Within PBEsol, the (0001) surface of trigonal Te [P3121] (15.9 Å film) is found to have a work function φ of 4.46 eV. As measured, Te (P3121) has a work function of 4.95 eV.
Within RPBE, the TiPtSi2 (100) surface [Pmn21] (t_film = 6.0 Å) is found to have a work function φ of 4.30 eV.
Within r2SCAN, I incorporated on the S sublattice (I_S) (next to 2 Hf and 1 Te) in a sheet of Hf2Te3S3 (substituted fraction x = 1/12) (remark: doubtful) is found to have a work function φ of 4.83 eV.
The (100) surface of Pd2GeSi [Pmn21] (8.7 Å film) was studied in r2SCAN, where its work function φ equals 4.64 eV.
Within LDA+U, a sheet of CuSnO2 [P4mm] (4 layers) (remark: doubtful) is found to have a work function φ of 5.48 eV.
the FeCoNi (010) surface [Imm2] (t_film = 8.8 Å) was studied in PBEsol, where its work function φ equals 4.75 eV.
Within PBE, the (110) surface of B2 AlNi [Pm-3m] (4.1 Å film) is found to have a work function φ of 4.75 eV. Experiment gives it a work function of 4.8 eV (single crystal, (110) face).
A two-dimensional structure of TaVSn2S8 was studied in PBE, where its work function φ equals 5.78 eV.